Q: What does DFT-PBEsol give for scandium iron selenide (Sc₃FeSe₆) in R3̄?
A: The elastic stiffness constant C13 is 53.29 GPa, the elastic stiffness constant C33 is 119.6 GPa, the elastic stiffness constant C44 is 21.81 GPa, the maximum local spin moment is 3.411 μB, the VRH Poisson's ratio is 0.352 and the longitudinal wave speed cL in a polycrystal is 4.229 km s⁻¹.

Task: estimate the DFT-PBEsol result for hafnium tin oxide (HfSn₃O₈) in P2.
Answer: harmonic mean of the directional hole effective masses 2.409 m0

Task: estimate the SevenNet-l3i5 (machine-learned potential) result for intermetallic Zr₂TiCo₃Cu₆ in Cmcm.
Answer: average volume per atom 13.4 Å^3/atom

Task: estimate the PET-OMAD-S (machine-learned potential) result for intermetallic NiAg₈In₅ in Amm2 (-0.5% equibiaxial strain in (001)).
Answer: average volume per atom 17.9 Å^3/atom

Q: What does DFT (LDA) give for lanthanum cadmium sulfide (La₂CdS₄) in Fd3̄m?
A: The average volume per atom is 27.6 Å^3/atom.

Task: estimate the rev-vdW-DF2 result for gallium diiodide (GaI₂) in Cm.
Answer: me* 0.85 m0

Task: estimate the DFT-HSE06 result for Hf5C4O in R-3m.
Answer: E_f -1.37 eV/atom

Experimentally, CO2 (alpha-CO2 (cubic), Pa-3) has a highest zone-centre phonon of 2344 cm⁻¹ (film, 65 K, infrared transmission spectroscopy).
Task: estimate the optB86b-vdW result for CO2 in Cmce (at 0.5 GPa) (remark: without LO-TO splitting).
Answer: highest Γ-point phonon frequency 2351 cm⁻¹

Q: What does MACE-MPA-0 (machine-learned potential) give for intermetallic Ti₄NbCu₃ in P4/mmm (remark: doubtful: it relaxed to a cell whose proportions differ from the given one's by over 8%)?
A: The B0 is 110 GPa.

Measurements on Y2SiO5 (C2/c) find an optical gap of 6.69 eV (8 K).
Q: What does DFT-HSE06 give for YSO (Y₂SiO₅) in Pnma?
A: The theoretical VBM–CBM gap is 6.20 eV.

In experiments on Mo0.25W0.75S2 (alloy, P63/mmc), the band gap is 2.27 eV (1 layer, 300 K, scanning tunnelling spectroscopy).
Q: What does GFN1-xTB (tight binding) give for MoW3S8 in Imm2 (-1.5% uniaxial strain along [100])?
A: The theoretical VBM–CBM gap is 1.72 eV.

Q: What does DFT-PBEsol give for intermetallic MnAu₄Mg₃ in I4/mmm (+0.75% equibiaxial strain in (001))?
A: The average volume per atom is 16.9 Å^3/atom.

Measurements on Kr (Fm-3m) find a band gap of 11.59 eV.
Task: estimate the DFT (LDA) result for krypton (Kr) in P6₃/mmc.
Answer: theoretical lowest direct band-gap energy E_dir 6.840 eV

Q: What does mTASK give for intermetallic RuAg₃Co₂ in P3m1?
A: The electronic DOS in a window of about ±0.2 eV centered on the Fermi energy is 0.547 states/eV per atom, the spin polarization near the Fermi level is -49.04 % and the maximum local spin moment is 2.182 μB.

Q: What does r²SCAN+D3(BJ) give for C₆H₁₆Al₂Cl₄N₂ in P1̄ (at 0.5 GPa)?
A: The average volume per atom is 10.7 Å^3/atom.

Q: What does DFT-r2SCAN give for scandium palladium silicide (Sc₂PdSi₂) in C2/m (+2.4% [001] uniaxial strain)?
A: The total energy per atom referenced to zero strain is 4.974 meV/atom and the σ_uniaxial (tensile > 0) is 3.849 GPa.

Q: What does PET-OMat-S (machine-learned potential) give for diiron silicide (Fe₂Si) in P3̄m1?
A: The average volume per atom is 10.7 Å^3/atom.

Q: What does DFT (LDA) give for Rh8CuNi in P4/mmm (at 8 GPa)?
A: The electronic DOS in a window of about ±0.2 eV centered on the Fermi energy is 1.337 states/eV per atom.

Task: estimate the DFT-r2SCAN result for cesium cadmium indium chloride (CsCdInCl₆) in P312.
Answer: B0 17 GPa

Q: What does HSEsol give for lead indium oxide (PbIn₂O₄) in Fd3̄m?
A: The theoretical VBM–CBM gap is 3.05 eV.

Task: estimate the DFT-PBEsol result for beta-lithium orthotantalate (at 2.5 GPa) (remark: doubtful).
Answer: harmonic mean of the directional hole effective masses 1.779 m0

Q: What does DFT-r2SCAN give for MoNiAg2Al6 in Amm2?
A: The largest Ni–ligand distance in the first coordination shell is 2.854 Å.

Q: What does DFT (LDA) give for strontium oxide (SrO₃) in P4̄2₁m (remark: doubtful: it includes the strain energy of another functional's geometry)?
A: The E_f is -1.69 eV/atom.

Task: estimate the DFT-PBEsol result for Cl5 Hf2 O1 in I4/mmm (+2% equibiaxial strain in (001)).
Answer: electronic DOS in a window of about ±0.2 eV centered on the Fermi energy 0.334 states/eV per atom, total energy per atom referenced to zero strain 9.750 meV/atom and ⟨σ∥⟩ (tension positive) 2.870 GPa

Task: estimate the optB86b-vdW result for Ge1 Ni3 Ru3 Si5 in P4mm.
Answer: average volume per atom 12.7 Å^3/atom

Task: estimate the rev-vdW-DF2 result for intermetallic U₂RhCd₈ in P4/mmm.
Answer: theoretical VBM–CBM gap 0.00 eV

Task: estimate the OFR2 result for Tl2PbMo2O8 in R-3m (remark: doubtful).
Answer: me* 1.77 m0

Task: estimate the TPSS result for intermetallic HfAg₅ in P4/mmm.
Answer: E_f 0.02 eV/atom

Q: What does DFT-HSE06 give for intermetallic IrCo₃ in Imm2 (+1.6% (001) biaxial strain, out-of-plane dimension fixed)?
A: The electronic DOS in a window of about ±0.2 eV centered on the Fermi energy is 0.348 states/eV per atom, the spin polarization near the Fermi level is -21.91 % and the maximum local spin moment is 2.141 μB.

Q: What does DFT-r2SCAN give for O1 Sb1 Te1 in I4/mmm (remark: doubtful)?
A: The E_f is -0.54 eV/atom.

Task: estimate the DFT-r2SCAN result for Ag1 Au2 Bi2 Fr1 K2 in C2/m.
Answer: theoretical VBM–CBM gap 0.97 eV

Q: What does MS-PBEl give for TiCu2Ga5 in I4/mmm (+1% biaxial strain in the (001) plane)?
A: The electronic DOS in a window of about ±0.2 eV centered on the Fermi energy is 0.293 states/eV per atom.